Calculated properties

BiNbO4 (space group Cmc21) by HSE06 => theoretical E_gap 3.74 eV [experimental value: BiNbO4 (phase not stated): band gap 3.5 eV]
Mg₄La₂IrRh (010) (space group #38), 6.2 Å thick layer by HSE06 => theoretical E_gap 0.00 eV
holmium orthovanadate (space group #88) by r²SCAN (remark: doubtful: the run may have ended in a false, metastable or unconverged electronic or spin state) => theoretical E_gap 0.00 eV [experimental value: HoVO4 (I41/amd): band gap 3.79 eV (optical absorption)]
TlInF₃ (100) (space group #139), 6.5 Å thick layer by HSE06 => theoretical E_gap 2.94 eV
Sc₄SiGe₃O₁₄ (space group #1) by M05-2X => theoretical E_gap 9.70 eV
Sc₃Ru₂Ir (101̄0) (space group #164), 11.7 Å thick layer by PBEsol => theoretical E_gap 0.00 eV
Ti₂VSe₆ (space group #12), 2D sheet, 1-layer by HSE06+D3(BJ) => theoretical E_gap 0.00 eV
YAuCuIn, (110) slab, approximately 10 Å thick, with Cd on the outermost Au sites by HSE06 => theoretical E_gap 0.00 eV
RbCsAu₄P₂ (space group #22) by WC => theoretical E_gap 1.12 eV
AgGa₃Al (101̄0) (space group #186), 7.7 Å thick layer by HSE06 => theoretical E_gap 0.00 eV
cobalt diselenide, (100) slab, approximately 9 Å thick, with S on the outermost Se sites by HSE06 => theoretical E_gap 0.00 eV
MgNiO₃ (space group #62) by HSE06 => theoretical E_gap 1.10 eV
NiAs-type SnCu (space group #194) by HSE06 => theoretical E_gap 0.00 eV
Al4SnSiSe2 (space group I-4) by HSE03 => theoretical E_gap 1.33 eV
CaZnPH (112̄0) (space group #186), 4.0 Å thick layer by HISS => theoretical E_gap 3.26 eV
La₃Ni₄Si₂ (010) (space group #12), 6.0 Å thick layer by HSE12 => theoretical E_gap 0.00 eV
gallium monoxide (110) (space group #44), 8.6 Å thick layer by HSE06 => theoretical E_gap 0.00 eV
rubidium hydrosulfide (112̄0) (space group #160), 12.9 Å thick layer by optB86b-vdW => theoretical E_gap 2.71 eV
Mo₇WCr (space group #42) by HSE06 => theoretical E_gap 0.00 eV
SnAu₂SbBi₂ (space group #8) by HSE06 => theoretical E_gap 0.00 eV
Cr₂TeO₆, (001) slab, ~9 Å thick by HSE06 => theoretical E_gap 2.72 eV
silver aluminum selenide (space group #166) by HSE12 => theoretical E_gap 2.12 eV [experimental value: AgAlSe2 (chalcopyrite, I-42d): band gap 2.55 eV]
Ti₄CoNiAl₅ (space group #6) by rVV10 => theoretical E_gap 0.00 eV
Ca₃Mg₃In₂Ga, (101̄0) slab, film thickness ~14 Å, plane indexed on the ordered lattice, Ba replacing the outermost Ca atoms by GAM => theoretical E_gap 0.00 eV